SevenNet-l3i5+D3(BJ) (machine-learned potential) gives hexagonal InN (+3% biaxial strain in the (10-10) plane) (remark: without LO-TO splitting) a highest zone-center phonon frequency of 542 cm-1. Experiment gives InN (F-43m) a highest zone-centre phonon of 457 cm⁻¹ (film, Raman scattering).
PBEsol predicts that GaAlAsP in Cm (+3% uniaxial strain along [100]) has a hole mass (harmonic mean over directions) of 0.222 m_e, an energy relative to the unstrained cell of 7.038 meV/atom and a uniaxial stress, positive in tension of 3.513 GPa.
PBE+rVV10L predicts that Pb4SSe3 in I4/mmm (remark: doubtful: the gap is so narrow that the bands may be crossed or inverted) has a calculated band gap of 0.1 eV.
LDA gives WMoN2 in Pmm2 (+0.5% biaxial strain in the (010) plane) a longest distance from N to its first shell of neighbours of 2.198 Å and a strain normal to the (010) plane of -0.357 %.
rVV10 predicts that GeSnN2 in R-3m has a volume of 14 Å³/atom.
GFN1-xTB (tight binding) predicts that wurtzite BeTe in P63mc (-2.25% biaxial strain in the (0001) plane) has a volume of 21 Å³/atom.
PBEsol gives LaSbIn2O6 in P-3m1 a volume of 15 Å³/atom.
PBE gives gray antimony (Sb) (at 1.5 GPa) a lattice constant a of 4.348 Å, a lattice constant c of 11.19 Å, a density of 6.623 g/cm³, a mean distance to the nearest neighbour of 2.942 Å, a shortest distance from Sb to its first shell of neighbours of 2.942 Å and a longest distance from Sb to its first shell of neighbours of 2.942 Å. When Sb (grey, rhombohedral, R-3m) at ambient pressure is measured, a = 4.308 Å. When Sb (α, R-3m) at ambient pressure is measured, the density is 6.68 g/cm³.
PET-MAD-S 1.6+D3(BJ) (machine-learned potential) predicts that SnHf2O6 in P-3m1 (at 7.5 GPa) (remark: without LO-TO splitting) has a highest zone-center phonon frequency of 621 cm-1.
r2SCAN predicts that V3Ti2HfN6 in C2/m has a shortest distance from Ti to its first shell of neighbours of 2.064 Å and a longest distance from Ti to its first shell of neighbours of 2.164 Å.
PBE+D3(BJ) gives Sb2SSeTe in R3m a formation energy of -0.3 eV/atom.
r2SCAN predicts that PbNbAsO6 in P312 has an elastic constant C13 of 66.19 GPa, an elastic constant C33 of 117.0 GPa, an elastic constant C44 of 43.07 GPa, a Poisson's ratio (Hill average) of 0.327, a longitudinal speed of sound in a polycrystal of 5.260 km/s and a transverse speed of sound in a polycrystal of 2.666 km/s.
PBE+D3(BJ) predicts that Ga2Tl2SSe3 in P3m1 (remark: doubtful: the gap is so narrow that the bands may be crossed or inverted) has a calculated smallest direct gap of 0.208 eV.
SevenNet-0+D3(BJ) (machine-learned potential) predicts that kyanite (Al2SiO5) in P-1 (+1.5% uniaxial strain along [001]) has an energy relative to the unstrained cell of 1.710 meV/atom and a uniaxial stress, positive in tension of 3.969 GPa.
PBEsol predicts that AlInAs2 in Amm2 has a calculated band gap of 0.0 eV.
r2SCAN predicts that MgZn2-type Ru2Zr (at 4.5 GPa) has a volume of 16 Å³/atom. Experimentally, Ru2Zr (P63/mmc) at ambient pressure has a volume of 16.23 Å³/atom (diffraction).